Within DD-RSH-CAM with spin-orbit coupling, As2CaMg2 (space group P-3m1) is found to have a calculated band gap of 2.03 eV.
InNaTe2 (space group I-42d) was studied in DD-RSH-CAM with spin-orbit coupling, where its calculated band gap equals 2.49 eV.
Sr2Ca2Bi2O (space group I4/mmm) was studied in r2SCAN meta-GGA, where its calculated band gap equals 1.15 eV.
Within r2SCAN meta-GGA, CaMg5P4 (space group P-3m1) is found to have a calculated band gap of 1.67 eV.
Within HSE06 hybrid DFT, BaPb3Te4 (space group Cmmm) is found to have a calculated band gap of 1.49 eV.
Within HSE06 hybrid DFT, MgAgAs-type AuScSn is found to have a calculated band gap of 0.32 eV.
Within DD-RSH-CAM with spin-orbit coupling, Pb2O3 (space group P21/c) is found to have a calculated band gap of 2.39 eV.
Within HSE06 hybrid DFT, Cu3PSe2S2 (space group Pmn21) is found to have a calculated band gap of 1.58 eV.
Cd3ClI2P (space group Pm) was studied in HSE06 hybrid DFT, where its calculated band gap equals 2.16 eV.
Experimentally, ZnSnP2 (I-42d) has a band gap of 1.45 eV (chalcopyrite). Within DD-RSH-CAM with spin-orbit coupling, chalcopyrite zinc tin phosphide is found to have a calculated band gap of 1.72 eV.
Ba2MnS3 (space group Pnma) was studied in HSE06 hybrid DFT, where its calculated band gap equals 2.78 eV.
Within DD-r²SCANH with spin-orbit coupling, Mg5N4Zn (space group Pmmn) is found to have a calculated band gap of 2.65 eV.
As4BeGe2Zn (space group I-42m) was studied in HSE06 hybrid DFT, where its calculated band gap equals 0.46 eV.
Within r²SCAN+rVV10, BeMgP4Si2 (space group I-4) is found to have a calculated band gap of 1.52 eV.
As measured, AgAlO2 (Pna21) has a band gap of 2.95 eV (orthorhombic β). Within HSE06 hybrid DFT, orthorhombic silver aluminate is found to have a calculated band gap of 2.37 eV.
Mg3Te4Zn (space group P-43m) was studied in r²SCAN0, where its calculated band gap equals 3.76 eV.
BaF4OTi (space group Pbcm) was studied in HSE06 hybrid DFT, where its calculated band gap equals 5.25 eV.
La4O22Si4Ti5 (space group C2/m) was studied in HSE06 hybrid DFT, where its calculated band gap equals 1.13 eV.
Ga2O5Ti (space group Cmcm) was studied in DD-RSH-CAM with spin-orbit coupling, where its calculated band gap equals 6.19 eV.
Experiment gives BiSbSe2Te (alloy, R-3m) a band gap of 0.16 eV (300 K, onset of infrared transmittance). BiSbSe2Te (space group R3m) was studied in HSE06+D3, where its calculated band gap equals 0.52 eV.
La4Sn3 (space group I-43d) was studied in HSE06 hybrid DFT, where its calculated band gap equals 0.00 eV.
Within r2SCAN meta-GGA, Ba3GeO4 (space group Pnma) is found to have a calculated band gap of 1.67 eV.
Within HSE06 hybrid DFT, AlSe3Y (space group Pnma) is found to have a calculated band gap of 1.31 eV.
GeSSe (space group I2_12_12_1) was studied in HSE06 hybrid DFT, where its calculated band gap equals 3.00 eV.